DFT results

crystal & symmetry & system & theory & result & experiment \\
\hline
Pt₅SSe₈Te & P3m1, no. 156 & -1% isotropic strain within the (0001) plane & r2SCAN+D3(BJ) & lattice constant a 3.707 Å; ρ 9.257 g/cm^3; average nearest-neighbor distance 2.509 Å; minimum first-shell distance around Te 2.616 Å; longest center-to-vertex distance in the Te coordination polyhedron 2.616 Å; (0001) out-of-plane strain 2.414 % & - \\
Hf₃Ti₂Se₉Te & P3m1, no. 156 & under uniaxial strain of -1.5% in the [112̄0] direction & r2SCAN+D3(BJ) & lattice constant a 3.687 Å; c-axis length 31.07 Å; ρ 6.732 g/cm^3; average nearest-neighbor distance 2.622 Å; minimum first-shell distance around Te 2.785 Å; longest center-to-vertex distance in the Te coordination polyhedron 2.798 Å & - \\
barium molybdenum tungsten oxide Ba₆MoWO₁₂ & R3̄, no. 148 & - & HSE06 & lattice constant a 10.27 Å; c-axis length 12.04 Å; ρ 5.877 g/cm^3; average nearest-neighbor distance 2.143 Å; minimum first-shell distance around Ba 2.632 Å; longest center-to-vertex distance in the Ba coordination polyhedron 2.747 Å & - \\
simple cubic elemental phosphorus & - & at 2.5 GPa & r2SCAN+D3(BJ) & lattice constant a 2.401 Å; ρ 3.714 g/cm^3; average nearest-neighbor distance 2.401 Å; minimum first-shell distance around P 2.401 Å; longest center-to-vertex distance in the P coordination polyhedron 2.401 Å; volumetric strain -1.857 % & P (cubic P4, I-43m) at ambient pressure: density 1820 kg/m³ (298 K) \\
lutetium bromide Lu₂Br₅ & P2₁/m, no. 11 & under uniaxial strain of -1.5% in the [010] direction & r2SCAN+D3(BJ) & lattice constant a 7.982 Å; b 3.749 Å; c-axis length 13.10 Å; ρ 6.351 g/cm^3; average nearest-neighbor distance 2.793 Å; minimum first-shell distance around Lu 2.748 Å & - \\
Ag-Cu compound AgCu₇ & P6̄m2, no. 187 & at 9 GPa & r2SCAN & lattice constant a 4.038 Å; c-axis length 7.186 Å; ρ 9.043 g/cm^3; average nearest-neighbor distance 2.323 Å; minimum first-shell distance around Ag 2.331 Å; longest center-to-vertex distance in the Ag coordination polyhedron 2.644 Å & - \\
Ba-Bi compound Ba₅Bi₄ & Cmce, no. 64 & at 1 GPa & r2SCAN & lattice constant a 17.95 Å; b 9.163 Å; c-axis length 9.204 Å; ρ 6.679 g/cm^3; average nearest-neighbor distance 3.427 Å; minimum first-shell distance around Bi 3.061 Å & - \\
Pt-Ni compound Pt₃Ni₄ & R3, no. 146 & - & r2SCAN & lattice constant a 6.930 Å; c-axis length 6.492 Å; ρ 15.13 g/cm^3; average nearest-neighbor distance 2.562 Å & - \\
RhSbS & Pmn2₁, no. 31 & under uniaxial strain of -0.75% in the [100] direction & r2SCAN & lattice constant a 3.788 Å; b 5.000 Å; c-axis length 6.081 Å; ρ 7.404 g/cm^3; average nearest-neighbor distance 2.458 Å; minimum first-shell distance around Sb 2.519 Å & unstrained RhSbS (pyrite-type derivative): density 7.79 g/cm³ (298 K, ordered, X-ray density) \\
zirconium boride Zr₂B₃ & Cmcm, no. 63 & under uniaxial strain of +1% in the [001] direction & r2SCAN & lattice constant a 3.534 Å; b 20.41 Å; c-axis length 3.230 Å; ρ 6.128 g/cm^3; average nearest-neighbor distance 2.126 Å; minimum first-shell distance around B 1.839 Å & - \\
Bi2WO6 & Aea2 & - & HSE06 & lattice constant a 5.491 Å; b 16.69 Å; c-axis length 5.545 Å; ρ 9.122 g/cm^3; average nearest-neighbor distance 1.962 Å; minimum first-shell distance around O 1.780 Å & Bi2WO6 (Aea2): a = 5.461 Å (nanostructure, powder XRD, on the paper's own axes); Bi2WO6 (Pca21): density 9.5 g/cm³ \\
barium vanadium cobalt phosphide BaVCoP₂ & I4̄m2, no. 119 & - & r2SCAN & lattice constant a 3.861 Å; c-axis length 12.93 Å; ρ 5.326 g/cm^3; average nearest-neighbor distance 2.522 Å; minimum first-shell distance around Ba 3.362 Å; longest center-to-vertex distance in the Ba coordination polyhedron 3.861 Å & - \\
tungsten(IV) sulfide & P6̄m2, no. 187 & -0.75% isotropic strain within the (0001) plane & HSE06+D3 & lattice constant a 3.120 Å; c-axis length 19.44 Å; ρ 7.540 g/cm^3; average nearest-neighbor distance 2.386 Å; minimum first-shell distance around W 2.386 Å; longest center-to-vertex distance in the W coordination polyhedron 2.386 Å & unstrained WS2 (tungstenite, P63/mmc): density 7.75 g/cm³ \\
AgZnIn2 & R-3m & -2.4% biaxial strain in the (0001) plane & r2SCAN & lattice constant a 3.208 Å; c-axis length 26.96 Å; ρ 8.351 g/cm^3; average nearest-neighbor distance 2.901 Å; minimum first-shell distance around Ag 2.934 Å; longest center-to-vertex distance in the Ag coordination polyhedron 3.208 Å & - \\
Al₃B₅N₆As₂ & Pmm2, no. 25 & - & rev-vdW-DF2 & lattice constant a 2.822 Å; b 6.214 Å; c-axis length 11.80 Å; ρ 2.960 g/cm^3; average nearest-neighbor distance 1.612 Å & - \\
Zn₈S₅Se₂Te & P3m1, no. 156 & -0.75% isotropic strain within the (0001) plane & r2SCAN & lattice constant a 3.893 Å; c-axis length 25.79 Å; ρ 4.754 g/cm^3; average nearest-neighbor distance 2.365 Å; minimum first-shell distance around S 2.325 Å; longest center-to-vertex distance in the S coordination polyhedron 2.366 Å & - \\
Cd7ZnSeTe7 & R3m & +2% biaxial strain in the (0001) plane & r2SCAN & lattice constant a 4.650 Å; c-axis length 88.18 Å; ρ 5.504 g/cm^3; average nearest-neighbor distance 2.786 Å; minimum first-shell distance around Zn 2.652 Å; longest center-to-vertex distance in the Zn coordination polyhedron 2.782 Å & - \\
PdCo2Sn4 & C2/m & - & r2SCAN & lattice constant a 12.56 Å; b 4.116 Å; c-axis length 5.160 Å; ρ 8.952 g/cm^3; average nearest-neighbor distance 2.620 Å; interaxial angle β in the conventional cell 103.6 deg & - \\
In₁₂C₂P₃N & P1, no. 1 & -1.2% isotropic strain within the (001) plane & r2SCAN & lattice constant a 6.276 Å; b 7.352 Å; c-axis length 8.357 Å; ρ 6.838 g/cm^3; average nearest-neighbor distance 2.452 Å; minimum first-shell distance around N 2.348 Å & - \\
barium molybdenum tungsten oxide Ba₂MoWO₈ & I4̄, no. 82 & - & HSE06 & lattice constant a 5.641 Å; c-axis length 12.75 Å; ρ 5.585 g/cm^3; average nearest-neighbor distance 1.937 Å & - \\
Sc₆SeTe₈ & P3m1, no. 156 & - & r2SCAN+rVV10 & lattice constant a 4.106 Å; c-axis length 30.32 Å; ρ 5.139 g/cm^3; average nearest-neighbor distance 2.849 Å; minimum first-shell distance around Sc 2.648 Å; longest center-to-vertex distance in the Sc coordination polyhedron 3.047 Å & - \\
Y3Ni3Zn2N2 & R-3m & - & r2SCAN & lattice constant a 6.518 Å; c-axis length 25.66 Å; ρ 6.349 g/cm^3; average nearest-neighbor distance 2.149 Å & - \\
cobalt iron aluminum silicide Co₈Fe₄AlSi₃ & Pm3̄m, no. 221 & - & PBEsol & lattice constant a 5.566 Å; ρ 7.763 g/cm^3; average nearest-neighbor distance 2.394 Å; minimum first-shell distance around Fe 2.379 Å; longest center-to-vertex distance in the Fe coordination polyhedron 2.421 Å & - \\
niobium molybdenum lead germanide Nb₃Mo₃PbGe & R3, no. 146 & - & r2SCAN & lattice constant a 7.268 Å; c-axis length 8.923 Å; ρ 10.33 g/cm^3; average nearest-neighbor distance 2.591 Å; minimum first-shell distance around Ge 2.850 Å; longest center-to-vertex distance in the Ge coordination polyhedron 2.864 Å & - \\